formula, space group, system, method, remark, result, measured
TiNbB₂, Pm, -, MS-PBEl, -, density of states within about 0.4 eV of the Fermi energy 0.384 states/eV per atom; ΔH_mix relative to NbB (Cmcm) and TiB (Cmcm) -8.161 meV per atom, -
HfWS₂Te₂, P-6m2, -, rVV10, without LO-TO splitting, highest-frequency Γ mode without LO–TO splitting 357 cm-1, -
VFe, Pm-3m, -, BLYP, doubtful, ΔE_f -0.11 eV atom⁻¹, -
NiCu₂Zn, Fm-3m, -, GGA-PBEsol, -, lowest zone-center optical phonon frequency (negative if imaginary) 179.7 cm-1, -
K₂CaTiS₄, P2/m, -, GGA-PBEsol, without LO-TO splitting, highest-frequency Γ mode without LO–TO splitting 308 cm-1, -
Ti₄PdAg₃, P4/mmm, -, r2SCAN+SOC, -, density of states within about 0.2 eV of the Fermi energy 1.202 states/eV per atom, -
NiIr₃, Pm-3m, -, MACE-MPA-0 (machine-learned potential), -, B_0 341 GPa, -
ordered SnS₁.₇₅Te₀.₂₅, R3m, -, BLYP, -, volume 27.9 Å^3/atom, -
Ti6SnSb2, P-62m, -, GGA-PBEsol, -, lowest zone-center optical phonon frequency (negative if imaginary) 79.57 cm-1, -
NiAg₂Sn₂, P-6m2, -, HSE06 hybrid DFT, -, density of states within about 0.2 eV of the Fermi energy 0.286 states/eV per atom, -
CuHg2InTe4, Cm, "+3.6% biaxial strain in the (010) plane, other dimensions held", r2SCAN meta-GGA, -, energy relative to the unstrained structure 24.13 meV per atom; half-trace of the in-plane stress tensor (compression negative) 3.010 GPa, -
1T-HfS₂, -, P = 1 GPa, r2SCAN+D3(BJ), -, a-axis length 3.614 Å; lattice parameter c 5.757 Å; ρ_calc 6.187 g cm⁻³; nearest-neighbor distance averaged over all atoms 2.534 Å; S-site bond length averaged over the 3 nearest neighbours 2.534 Å, "HfS2 (P-3m1) at ambient pressure: a = 3.623 Å, density 6.03 g/cm³"
Cs₂TiBr₄Cl₂, I4/mmm, -, GGA-PBEsol, -, ΔE_f -1.77 eV atom⁻¹, -
Ru3Zn2Si, Cmmm, -, optB88-vdW, -, density of states within about 0.2 eV of the Fermi energy 0.980 states/eV per atom, -
Ga2Se2S, Cm, -, rVV10, -, computed bandgap 0.50 eV, -
CaLa₂Mg, P4mm, -, GGA-PBEsol, -, density of states within about 0.2 eV of the Fermi energy 1.162 states/eV per atom; average Fermi velocity 2.886 10⁵ m/s; arithmetic mean of the Voigt and Reuss shear moduli 15.97 GPa; modulus of elasticity (Hill average) 39.57 GPa; elastic constant C11 48.11 GPa; elastic constant C12 6.87 GPa, -
B3 ZnO, -, "+2.4% strain along the [001] axis, no transverse cell relaxation", HSE06 hybrid DFT, without LO-TO splitting, highest-frequency Γ mode without LO–TO splitting 376 cm-1, "unstrained ZnO (P63mc): highest zone-centre phonon 551.7 cm⁻¹ (single crystal, 10 K, inelastic neutron scattering)"
Sc₂O, I4₁/amd, -, r2SCAN meta-GGA, -, resistivity ρ at 300 K 53.3 uOhm cm, -
Ba₂CaMoO₆, C2/m, -, SevenNet-0+D3(BJ) (machine-learned potential), without LO-TO splitting, highest-frequency Γ mode without LO–TO splitting 780 cm-1, "Ba2CaMoO6 (Fm-3m): highest zone-centre phonon 802 cm⁻¹ (powder, Raman)"
Ta₂NbIr, Ama2, -, r2SCAN+D3(BJ)-ATM, -, density of states within about 0.2 eV of the Fermi energy 0.447 states/eV per atom, -
SrBe₂N₂, I4/mcm, cell parameters taken from BaBe₂N₂, MN12-SX, -, computed bandgap 1.95 eV, -
SrBaMgPAs, Cmc2₁, -, AK13, -, directional harmonic mean hole mass ⟨1/m_h*⟩⁻¹ 0.830 m_0, -
MgY₂Cu, P4mm, -, LAK, -, ΔE_f -0.03 eV atom⁻¹, -
Li₃ClIBr, Cc, -, GGA-PBEsol, -, volume 25.1 Å^3/atom, -